Calculated properties

According to HSE12s, HfPt5 [Cmmm] has a theoretical band gap of 0.00 eV.

According to evGW@r2SCAN, Cu2GaAlS4 [#121] has a theoretical band gap of 2.19 eV.

According to optB88-vdW, TiCuGe [#129] has a theoretical band gap of 0.00 eV.

At the PBEsol+DMFT level, LaMn2Ge2 [Fmmm] shows a theoretical band gap of 0.00 eV.

At the optB88-vdW level, TiSe2Cl2 [#2] (constrained to the ZrSe2Cl2 lattice) shows a theoretical band gap of 0.68 eV.

At the B1WC level, In2SeBr4 [I4/mmm] shows a theoretical band gap of 1.88 eV.

At the HSE06 level, Li2CsI3 [#115] (P = 4 GPa) shows a theoretical band gap of 4.98 eV.

At the HISS level, infinite-layer SrCuO2 [#123] (uniaxial [110] strain of +2.4%) shows a theoretical band gap of 0.00 eV. In the lab, unstrained SrCuO2 (phase not stated) shows an optical gap of 1.8 eV (charge-transfer gap).

At the TM level, Rb2AuCl [#63] (uniaxial [010] strain of +1.2%) shows a theoretical band gap of 0.21 eV.

According to mBEEF, BeCa2O3 [#44] has a theoretical band gap of 2.60 eV.

At the vdW-DF3-opt2 level, silicon monophosphide [#160] (remark: doubtful: the gap is so narrow that the bands may be crossed or inverted) shows a theoretical band gap of 0.13 eV. As measured, SiP (Cmc21) has a band gap of 1.71 eV.

At the WC level, CsRbHgTe [#216] shows a theoretical band gap of 1.83 eV.

At the HISS level, TlCu3O2 [#3] shows a theoretical band gap of 1.24 eV.

According to vdW-DF2, Y6BiO12 [#148] (biaxial ε∥ = -4.5%, (11-20) plane) has a theoretical band gap of 0.00 eV.

According to vdW-DF-cx, GaAl5N5P [#156] (biaxial ε∥ = +1%, (0001) plane) has a theoretical band gap of 0.00 eV.

According to RS-DDH, rubidium bisulfide [#63] (biaxial ε∥ = -2%, (001) plane) has a theoretical band gap of 5.62 eV.

At the RS-DDH level, AgAu2TeSe3I [Cm] (+3% uniaxial strain along [001], other dimensions held) shows a theoretical band gap of 1.26 eV.

At the r2SCAN+SOC level, LiMgSc2Pt2 [#2] shows a theoretical band gap of 0.00 eV.

According to N12-SX, CdPb4S5 [Immm] has a theoretical band gap of 1.23 eV.

According to r²SCAN, YCo2B2 [#139] has a theoretical band gap of 0.00 eV.

According to HSE06, Sc6GaN7 [#71] has a theoretical band gap of 1.28 eV.

According to HSE06+D3(BJ), CuC4N2H4Cl2 [#12] has a theoretical band gap of 2.90 eV.

According to HSE06, AlGa3N3P [#8] has a theoretical band gap of 0.51 eV.

According to SCAN+rVV10, MgPb2SnS4 [#10] (uniaxial [100] strain of +2.4%) has a theoretical band gap of 0.00 eV.

According to r2SCAN+rVV10, SrN6 [#70] (P = 2.5 GPa) has a theoretical band gap of 4.11 eV.

At the r²SCAN level, Hf2MoAl3 [#166] shows a theoretical band gap of 0.00 eV.

At the HSE12 level, InCu2Sn4 [#166] (biaxial ε∥ = -1%, (11-20) plane) shows a theoretical band gap of 0.00 eV.

At the HSE12s+SOC level, V5MoSi2 [#115] shows a theoretical band gap of 0.00 eV.

According to DD-r2SCANH, zinc monosulfide [#156] (biaxial ε∥ = +2%, (10-10) plane) has a theoretical band gap of 3.68 eV. As measured, unstrained ZnS (phase not stated) has a band gap of 3.54 eV (298 K).

At the HSE06 level, MgMn4Sn [F-43m] shows a theoretical band gap of 0.00 eV.

At the PBE0 level, gallium sesquitelluride [#44] shows a theoretical band gap of 1.64 eV. In experiments on Ga2Te3 (defect zincblende, F-43m), the band gap is 1.35 eV.

According to PBEsol, TlAgCd2F4Cl2 [#107] (P = 1 GPa) has a theoretical band gap of 1.30 eV.